{"compound": "BiNbO4", "space_group": "P-1", "method": "RS-DDH", "calculated max. energy gap near E_F [eV]": 4.207, "calculated energy separation between the highest filled and lowest empty states [eV]": 4.207, "lab value": "optical gap = 3.36 eV (at an unstated temperature, by diffuse reflectance, on a polycrystal)"}
{"compound": "Al5Ni4Rh (101)", "space_group": "P4/mmm, No. 123", "system": "8.5 Å thick film", "method": "SG4", "remark": "doubtful: it includes the strain energy of another functional's geometry", "surface energy γ [J/m^2]": 2.57}
{"compound": "AlRu4Nb3 (110)", "space_group": "P4/mmm, No. 123", "system": "10.8 Å thick film", "method": "BEEF-vdW", "remark": "doubtful: it includes the strain energy of another functional's geometry", "surface energy γ [J/m^2]": 2.16}
{"compound": "NpSeO5", "system": "N substituting for O (site 3 of 3) in a sheet, 5% N", "method": "HSE06", "calculated energy separation between the highest filled and lowest empty states [eV]": 2.540, "net spin magnetic moment per cell [μ_B]": 3, "maximum site-projected spin moment [μ_B]": 1.113}
{"compound": "VNbO5 (010)", "space_group": "P21/m, No. 11", "system": "7.4 Å thick film", "method": "r²SCAN+D3(BJ)", "electron affinity [eV]": 5.02}
{"compound": "Sn2AuRh", "space_group": "P-3m1, No. 164", "method": "PBEsol", "formation energy per atom [eV per atom]": -0.37}
{"compound": "Al3CoTa2", "space_group": "P63/mmc, No. 194", "method": "r2SCAN", "elastic constant C33 [GPa]": 356.6, "elastic constant C44 [GPa]": 134.4, "Poisson's ratio ν_H in the Hill approximation": 0.223, "polycrystalline longitudinal sound velocity [km s⁻¹]": 6.097, "speed of sound (shear waves, polycrystal) [km s⁻¹]": 3.639, "Debye temperature from elastic constants [K]": 491.7}
{"compound": "Pb5CdS6", "space_group": "P-3m1", "system": "(10-10) surface, 7.1 Å film", "method": "PBEsol", "ionisation energy [eV]": 5.05}
{"compound": "TiSi3O8", "space_group": "Immm, No. 71", "method": "MACE-MPA-0 (machine-learned potential)", "atomic volume [Å3/atom]": 8.7}
{"compound": "ZnCoRhTa (100)", "space_group": "I-4m2, No. 119", "system": "4.0 Å thick film", "method": "HSE12+SOC", "remark": "doubtful: it includes the strain energy of another functional's geometry", "surface energy γ [J/m^2]": 2.40}
{"compound": "AlMg2Ca3", "space_group": "P4/mmm, No. 123", "method": "r2SCAN", "density of states within about 0.2 eV of the Fermi energy [states/eV per atom]": 0.640}
{"compound": "CuBiSe2", "space_group": "Pnma", "system": "Te substituting for Se (4-fold site), 1 in 16", "method": "r2SCAN", "substitutional energy [eV]": 0.40}
{"compound": "mercury(II) cyanamide", "space_group": "P21/c, No. 14", "method": "rVV10", "unit-cell edge length a [Å]": 5.533, "b-axis length [Å]": 7.096, "unit cell dimension c [Å]": 6.874, "lab value": "a = 5.552 Å (diffraction by Liu et al., on the paper's own axes)"}
{"compound": "WRh2O6 (001)", "space_group": "P42/mnm, No. 136", "system": "9.0 Å thick film", "method": "r2SCAN", "electron affinity [eV]": 4.25}
{"compound": "Ra4Mg4SbP3H4", "space_group": "P3m1", "method": "HSE06", "m_e* [m_e]": 0.38}
{"compound": "Ti6V2CN3", "space_group": "Cm", "system": "Pb substituting for Ti (site 1 of 6), 1 in 18", "method": "LDA", "density of states within about 0.4 eV of the Fermi energy [states/eV per atom]": 0.667}
{"compound": "TlCdLi2 (110)", "space_group": "F-43m, No. 216", "system": "4.8 Å thick film", "method": "r²SCAN+D4", "remark": "doubtful: it includes the strain energy of another functional's geometry", "surface energy γ [J/m^2]": 0.66}
{"compound": "L12 ScAl3", "space_group": "Pm-3m", "system": "neutral Sc vacancy, 32-atom cell, Sc-rich", "method": "PET-OMat-S (machine-learned potential)", "E_f [eV]": 2.41}
{"compound": "Bi2ScSbSe6", "system": "point defect As_Se (site 2 of 6) in a sheet, substitution level 1/24", "method": "PBEsol", "remark": "doubtful", "net spin magnetic moment per cell [μ_B]": 0.324, "maximum site-projected spin moment [μ_B]": 0.041}
{"compound": "IrCs2ClBr5 (100)", "space_group": "I4mm, No. 107", "system": "14.7 Å thick film", "method": "r2SCAN", "electron affinity [eV]": 6.03}
{"compound": "VMoF6", "space_group": "R-3", "system": "(10-10) surface, 4.5 Å film", "method": "r²SCAN+rVV10", "electron affinity [eV]": 5.84}
{"compound": "Ru4IrCo9", "space_group": "P3m1", "system": "Mn substituting for Co (site 2 of 9), 11.1% Mn", "method": "PBEsol", "unit-cell edge length a [Å]": 2.589, "unit cell dimension c [Å]": 28.01, "⟨d_NN⟩ (dopant site, 12-fold coordination) [Å]": 2.490, "per-atom volume change ΔV/V_0 [%]": -0.525}
{"compound": "Cu4Pt (001)", "space_group": "I4/m, No. 87", "system": "7.4 Å thick film", "method": "r²SCAN+SOC", "remark": "doubtful: the k-mesh, or the interpolation on it, may be too coarse", "electron work function [eV]": 4.80}
{"compound": "SnZr2Hf2S10", "space_group": "C2/m, No. 12", "method": "r²SCAN+D3(BJ)", "atomic volume [Å3/atom]": 22.7}
{"compound": "Al6Cu2NiPt", "space_group": "Cm, No. 8", "method": "PBEsol", "min. optical phonon freq. at Γ (imag. as negative) [cm-1]": 105.4}
{"compound": "ordered In0.75Ga0.25As", "space_group": "Pm, No. 6", "system": "point defect Vac_In^{0} (site 1 of 3), 32-atom cell, chemical potentials of the pure elements", "method": "vdW-DF2", "remark": "doubtful: it includes the strain energy of another functional's geometry", "E_f [eV]": 1.51}
{"compound": "AlIrTcTa (110)", "space_group": "F-43m, No. 216", "system": "8.7 Å thick film", "method": "r2SCAN", "surface energy γ [J/m^2]": 2.89}
{"compound": "ordered Ba2CuO2I0.5Cl0.5Br", "space_group": "Amm2, No. 38", "method": "LDA", "remark": "doubtful: it relaxed to a cell whose proportions differ from the given one's by over 8%", "atomic volume [Å3/atom]": 21.2}
{"compound": "Zn3Ni2Ti2", "space_group": "R-3m, No. 166", "system": "point defect Co_Ni, substitution level 1/8", "method": "PBEsol", "density of states within about 0.4 eV of the Fermi energy [states/eV per atom]": 0.494}
{"compound": "ZnHf4N3", "space_group": "P63/mmc, No. 194", "system": "point defect Co_Zn, substitution level 1/6", "method": "r2SCAN", "density of states within about 0.4 eV of the Fermi energy [states/eV per atom]": 0.345}
{"compound": "CsCoF3", "space_group": "P63/mmc", "system": "(11-20) surface, 12.5 Å film", "method": "r²SCAN+rVV10", "remark": "doubtful: the reference from which the result counts may be unsound", "surface energy γ [J/m^2]": 0.22}
{"compound": "In3RhIr2Mg3 (10-10)", "space_group": "P-62m, No. 189", "system": "13.2 Å thick film", "method": "SCAN+rVV10", "calculated E_gap [eV]": 0.00}